Computed values

formula	symmetry	system	method	atomic volume [Å³ per atom]	experiment
Co2GaGe2	P-3m1	-	DFT (r2SCAN)	13.4	-
Y2Ga	I4/mmm	-	hybrid DFT (HSE06)	26.7	-
A15 V3Au	Pm-3n	-	SG4	13.9	V3Au (Pm-3m): volume 15.57 Å³/atom (diffraction)
Ga$_6$N$_2$P$_3$As	P3m1	+2% biaxial strain in the (0001) plane	DFT (PBEsol)	18.0	-